Benchmark for SrBi6O4(PO4)4 (P-1)

Volume
- calculated, r2SCAN meta-GGA: 13.73 Å³/atom
- lab: 13.59 Å³/atom (293 K, diffraction)